Simulation summary

formula; symmetry; system; theory; ionization potential (IP) [eV]; expt.
Ti10BaO20; P-1; (01-1) slab, top layer Ba, then 5 O, from the bulk band edges; hybrid DFT (HSE06); 4.3; -
CuAg2PS4; I-4; (001) slab, top layer Ag (out of AgCu), then 2 S, from the bulk band edges; hybrid DFT (HSE06); 5.5; -
Bi2S3; C2/m; (20-1) slab, top layer S, then S and 2 Bi, from the bulk band edges; hybrid DFT (HSE06); 6.2; -
CrWF6; R-3; (01-12) surface, ending in F over 2 F, from the bulk band edges; hybrid DFT (HSE06); 5.8; -
zinc-blende GaSb; -; (110) slab, top layer GaSb, then GaSb, from the bulk band edges; hybrid DFT (HSE06); 4.8; ionisation energy = 4.91 eV ((110) face)
CrAsS4; C2/m; (31-3) slab, top layer S (out of CrAsS4), then CrAsS3 (out of CrAsS4) and CrAsS4, from the bulk band edges; hybrid DFT (HSE06); 6.2; -
IrSnCaO6; P-31c; (0001) slab, top layer a half layer of Ca, then 3 O, from the bulk band edges; hybrid DFT (HSE06); 5.9; -
CsLiBaP2O7; P21/c; (001) surface, ending in Cs over O, from the bulk band edges; DFT (r2SCAN); 5.5; -
beta-CoB4O7; -; (001) slab, top layer a half layer of O, then a half layer of B, a half layer of O and CoB2O3, from the bulk band edges; hybrid DFT (HSE06); 7.5; -
BiGaAl2O6; C2/c; (110) surface, ending in O over Bi, from the bulk band edges; hybrid DFT (HSE06); 6.8; -
Mn2MgO4; Cm; (110) slab, top layer a half layer of Mn, then Mg, from the bulk band edges; hybrid DFT (HSE06); 4.4; -
LiPdGaF6; P-31c; (10-10) surface, ending in LiF2 (out of LiGaF4) over GaF2 (out of LiGaF4) and Pd2F4, from the bulk band edges; hybrid DFT (HSE06); 9.2; -